Task: estimate the PBE+D4 result for ordered BiSbSe1.5Te1.5 in R3m (ε_biax = -3% in the (0001) plane, all other strains zero) (remark: doubtful: the gap is so narrow that the bands may be inverted).
Answer: reciprocal of the direction-averaged inverse hole effective mass 0.133 m0

Q: What does HSE06@PBE give for Zn2HgCd3Se6 in P3m1 ((0001) in-plane biaxial strain of +0.75%)?
A: The theoretical minimum vertical band gap is 0.928 eV.

Q: What does PET-OMat-S (machine-learned potential) give for ordered Ge0.9Si0.1 in I-4m2?
A: The Hill shear modulus is 44.20 GPa, the polycrystalline Young's modulus (Hill) is 105.8 GPa, the elastic modulus C11 is 123.8 GPa, the elastic modulus C12 is 14.21 GPa, the elastic modulus C13 is 36.76 GPa and the elastic modulus C33 is 100.5 GPa.

Task: estimate the GFN1-xTB (tight binding) result for wurtzite InAs in P63mc.
Answer: lowest zone-center optical phonon frequency (negative if imaginary) 15.20 1/cm

Task: estimate the Stillinger-Weber (force field) result for cadmoselite (CdSe) ([0001] axis strained uniaxially by +3%).
Answer: lowest zone-center optical phonon frequency (negative if imaginary) 72.75 1/cm

Task: estimate the PBE0@PBE result for Sn3ZrS8 in R-3m ((0001) in-plane biaxial strain of +3%).
Answer: theoretical bandgap energy 2.07 eV

Q: What does PET-MAD-S 1.6 (machine-learned potential) give for HgPbBi2 in P3m1?
A: The bulk modulus K is 34 GPa.

Q: What does SevenNet-l3i5+D3(BJ) (machine-learned potential) give for Y2GeSiO7 in C2/m (C2/m ordering, 0% unlike pairs)?
A: The total-energy difference E − E(ordered Cm) is 0.112 meV atom⁻¹.

Q: What does PBE+D3(BJ) give for ZnSnO2 in P4mm?
A: The theoretical minimum vertical band gap is 1.781 eV.

Task: estimate the DFT (PBEsol) result for ZrGe2 in Cmcm ([100] axis strained uniaxially by +2.4%).
Answer: maximum first-shell bond length around zirconium 3.115 Å and avg. transverse strain εT -0.677 %

Task: estimate the DFT (r2SCAN) result for HfO2 in C2/m.
Answer: volume 14.3 Å3/atom
As measured, HfO2 (P21/c) has a volume of 11.53 Å³/atom (diffraction).

Task: estimate the DFT (r2SCAN) result for MoFePAs in P3m1.
Answer: Fermi-level density of states 0.608 states/eV per atom and mean magnitude of the group velocity on the Fermi surface 2.964 10⁵ m/s

Task: estimate the PET-OMat-S (machine-learned potential) result for CuNa3I4 in R-3m.
Answer: volume 31.4 Å3/atom

Q: What does DFT (PBEsol) give for Zr2N in P4_2/mnm?
A: The volume is 15.7 Å3/atom.

Task: estimate the DFT (r2SCAN) result for Ti2CuAl in Cmmm.
Answer: maximum first-shell bond length around titanium 2.894 Å

Task: estimate the DFT (r2SCAN) result for CdPtHf4 in C2/m.
Answer: lattice parameter a 11.80 Å, lattice parameter b 3.276 Å, c lattice constant 6.530 Å, D_calc 13.95 g/cm³, ⟨dNN⟩ 2.922 Å and β (conventional cell) 105.6 degrees

Task: estimate the DFT (PBE) result for Cd2Zn6SeS5Te2 in Cmm2.
Answer: electron band mass 0.11 m0

Task: estimate the DFT (r2SCAN) result for ordered Sn0.875Si0.125 in P3m1 (ε_biax = +1.5% in the (0001) plane, all other strains zero).
Answer: ⟨dNN⟩ 2.780 Å, shortest Si–neighbor distance in the first coordination shell 2.646 Å and maximum first-shell bond length around silicon 2.763 Å

Q: What does DFT (PBEsol) give for rock salt ZrN in Fm-3m ([001] axis strained uniaxially by +0.75%)?
A: The D_calc is 7.361 g/cm³, the ⟨dNN⟩ is 2.275 Å, the shortest N–neighbor distance in the first coordination shell is 2.275 Å, the maximum first-shell bond length around nitrogen is 2.294 Å and the avg. transverse strain εT is -0.118 %.
Experiment gives unstrained ZrN (cubic, Fm-3m) a density of 7.09 g/cm³ (298 K).

Task: estimate the DFT (PBE) result for Ge2Si3C3Sn2 in R3m ((0001) in-plane biaxial strain of +0.8%).
Answer: out-of-plane strain ε⊥ for the (0001) orientation -0.254 %

Q: What does CHGNet 0.3.0 (machine-learned potential) give for half-Heusler BiPtLu in F-43m (remark: without LO-TO splitting)?
A: The highest optical phonon frequency at Γ is 85 1/cm.

Task: estimate the B3LYP+D3(BJ) result for HfSiO4 in P2_1 ((001) in-plane biaxial strain of -1%) (remark: doubtful: it includes the strain energy of another functional's geometry).
Answer: E_strained − E_unstrained -2.182 meV atom⁻¹

Q: What does SevenNet-0 (machine-learned potential) give for SnGeSi2O8 in C2?
A: The volume is 16.3 Å3/atom.

Q: What does DFT (LDA) give for Pt3Si7 in Im-3m?
A: The volume is 15.5 Å3/atom.

Q: What does PET-MAD-S 1.6 (machine-learned potential) give for ordered Ta0.75Nb0.25C in R-3m?
A: The formation energy from the elements is -0.73 eV atom⁻¹.

Q: What does DFT (r2SCAN) give for ordered In1.5Ga0.5S3 in R3 ((0001) in-plane biaxial strain of +1.5%)?
A: The electron band mass is 0.09 m0.

Q: What does TPSS give for ZrTa4W3C8 in R3m?
A: The volume is 11.1 Å3/atom.

Q: What does EAM (force field) give for NiPtCo in P3m1?
A: The volume is 12.2 Å3/atom.

Task: estimate the rigid-ion Morse (force field) result for ordered Ba0.5Sr0.5TiO3 in Amm2 (remark: doubtful).
Answer: volume 12.4 Å3/atom

Q: What does DFT (PBEsol) give for ordered Zr0.5Ti0.5N in P4/mmm (ε_biax = +2.25% in the (100) plane, all other strains zero)?
A: The ⟨dNN⟩ is 2.231 Å, the shortest Zr–neighbor distance in the first coordination shell is 2.231 Å and the maximum first-shell bond length around zirconium is 2.246 Å.

Q: What does PBE+D3(BJ) give for ScSbSe2Te in R3m ([1-100] axis strained uniaxially by +2.25%)?
A: The avg. transverse strain εT is -0.616 %.

Q: What does DFT (PBEsol) give for MgGeZnO3 in P3m1 (remark: doubtful)?
A: The average high-frequency dielectric constant is 5.983.